DFT results

Cs2TiBr3I3 (#160) was studied in r²SCAN, where its calculated bandgap equals 1.2 eV.
Within revPBE, ordered Cd0.5Zn0.5S (#156) (+1.2% biaxial strain in the (10-10) plane) is found to have a calculated bandgap of 1.3 eV.
Within DFT-LDA, Pt3PdGeSi3 (#6) (+2% uniaxial strain along [100], other dimensions held) is found to have an average nearest-neighbor distance of 2.432 Å, a smallest first-neighbour distance of platinum of 2.407 Å and a longest Pt–X distance (X = first-shell neighbor) of 3.006 Å.
Within GFN1-xTB (tight binding), SnGe3 (C2/m) is found to have a V/N of 26 Å^3/atom.
Within GGA-PBEsol, MnHg2Ga2 (#69) (-3.6% biaxial strain in the (001) plane, other dimensions held) (remark: not the ground state) is found to have a net magnetic moment μ of 0.2 μB per atom.
Fe2AlB2 MAB phase (-1% biaxial strain in the (100) plane) was studied in GGA-PBE, where its longest Al–X distance (X = first-shell neighbor) equals 2.252 Å and its relative change in the (100) interplanar spacing equals 0.629 %.
Within GGA-PBE, ZnCdCo4O8 (#216) is found to have an E_form of -1.1 eV atom⁻¹.
Sn (#194) was studied in GFN1-xTB (tight binding), where its V/N equals 34 Å^3/atom. Measurements on Sn (I41/amd) find a volume of 27.05 Å³/atom (diffraction).
GeSn3S5Se3 (Pm) (+0.8% biaxial strain in the (001) plane) was studied in PBE+D3(BJ), where its E(ε) − E(0) equals 1.176 meV/atom and its half-trace of the in-plane stress tensor (compression negative) equals 1.071 GPa.
Within GGA-PBEsol, TiNbCN (Cm) (-1.5% biaxial strain in the (001) plane) is found to have a V/N of 10 Å^3/atom.
Within r²SCAN, Sb2Fe2Al2O9 (Pbam) is found to have a largest single-site spin moment (m_max) of 4.140 μB.
Al3PAsSb (P3m1) was studied in MS2, where its calculated minimum direct band gap equals 1.268 eV.
MoGeSi (#99) was studied in MACE-MPA-0 (machine-learned potential), where its G_H equals 141.8 GPa, its polycrystalline Young's modulus (Hill) equals 340.9 GPa, its elastic stiffness c11 equals 383.0 GPa, its elastic stiffness c12 equals 109.4 GPa, its elastic stiffness c13 equals 101.4 GPa and its elastic stiffness c33 equals 332.2 GPa.
WAsBr (#164) was studied in optB86b-vdW, where its density of states N(E) averaged over approximately E_F ± 0.4 eV equals 0.220 states/eV per atom and its energy difference ΔE with respect to the P63mc ordered configuration equals 22.95 meV/atom.
Within GGA-PBEsol, V2Se5 (#139) is found to have a calculated density of 3.522 g/cc, an average nearest-neighbor distance of 2.303 Å, a cell parameter a of 6.386 Å, a lattice parameter c of 11.49 Å and a mean Se-site bond distance (CN = 2) of 2.323 Å.
A two-dimensional crystal of SnGeBi4Te8 was studied in HSE, where its calculated minimum direct band gap equals 0.661 eV.
Sc3InAlN5 (Cm) (+2.4% biaxial strain in the (100) plane) was studied in r²SCAN, where its harmonic mean of the directional hole effective masses equals 0.653 mₑ and its half-trace of the in-plane stress tensor (compression negative) equals 9.822 GPa.
A two-dimensional crystal of Al2BN3 (+2% biaxial strain in its plane) was studied in GGA-PBE, where its valence band maximum below the vacuum level equals 5.3 eV.
Within GGA-PBEsol, NaHgAs3O6 (R3) is found to have a low-frequency dielectric constant of 12.
CuAu-ordered InGaSb2 (P-4m2) was studied in GGA-PBE, where its V/N equals 34 Å^3/atom.
NaCa2Nb3O10 (P4/mmm) was studied in GGA-PBE, where its E_form equals -2.7 eV atom⁻¹.
Y3ScCu4 (#229) (-1.5% biaxial strain in the (001) plane) was studied in GGA-PBE, where its V/N equals 20 Å^3/atom.
Within PET-OMAD-S (machine-learned potential), In2Al2AsSb3 (#25) is found to have a G_H of 23.74 GPa, a polycrystalline Young's modulus (Hill) of 61.24 GPa, a VRH Poisson's ratio of 0.290, an estimated Vickers hardness (empirical correlation) of 3.585 GPa, a longitudinal wave velocity of the polycrystalline aggregate of 4.004 km s⁻¹ and a speed of sound (shear waves, polycrystal) of 2.179 km s⁻¹.
beta-SiC (+2.4% uniaxial strain along [001], other dimensions held) was studied in GGA-PBEsol, where its wavenumber of the lowest-lying optical phonon at the Brillouin zone centre (negative if imaginary) equals 763.8 cm⁻¹, its relative permittivity ε_r (electronic contribution, averaged over directions) equals 7.145, its long-wavelength index of refraction (isotropic average) equals 2.673 and its birefringence n_∥ − n_⊥ relative to the optic axis equals 0.021. When unstrained SiC (3C, F-43m) is measured, the electronic permittivity is 6.52 (index squared extrapolated to zero photon energy, refractive index extrapolation). When unstrained SiC (cubic, F-43m) is measured, the refractive index is 2.65 (at 589 nm). When unstrained SiC (phase not stated) is measured, the size of the birefringence is 0.043 (visible).
Na3CaLuSe4 (#215) was studied in GGA-PBEsol, where its calculated density equals 3.750 g/cc, its average nearest-neighbor distance equals 2.757 Å, its cell parameter a equals 6.428 Å and its mean Lu-site bond distance (CN = 4) equals 2.704 Å.
Within PBE+D3(BJ), AlB5Sb6 (#38) is found to have a calculated density of 4.891 g/cc, an average nearest-neighbor distance of 2.185 Å, a cell parameter a of 7.179 Å, a cell length b of 3.810 Å, a lattice parameter c of 20.15 Å and an avg. 1NN shell distance (Sb site) of 2.180 Å.
Within MACE-MPA-0 (machine-learned potential), Li9Sn4 (#194) is found to have an E_form of -0.4 eV atom⁻¹.
Within HSE06@PBE, ordered Ga0.875In0.125As (#6) is found to have a calculated minimum direct band gap of 0.986 eV.
Within GGA-PBEsol, rock salt SrO (#225) (-2% uniaxial strain along [001]) (remark: without LO-TO splitting) is found to have a maximum zone-center phonon frequency (no LO-TO splitting) of 255 cm⁻¹. In experiments on unstrained SrO (Fm-3m), the highest zone-centre phonon is 224.2 cm⁻¹ (TO mode).
Within r²SCAN, ordered VS1.5Se0.5 (#156) is found to have a density of states N(E) averaged over approximately E_F ± 0.4 eV of 0.239 states/eV per atom, a spin polarisation near the Fermi level of -24.32 % and a largest single-site spin moment (m_max) of 0.933 μB.
ordered In0.5Sc0.5N (#156) (on the lattice of InAlN2) was studied in GGA-PBE, where its electron effective mass m* equals 0.28 mₑ.
NaLaZrTiO6 (P2/m) was studied in GGA-PBE, where its V/N equals 13 Å^3/atom.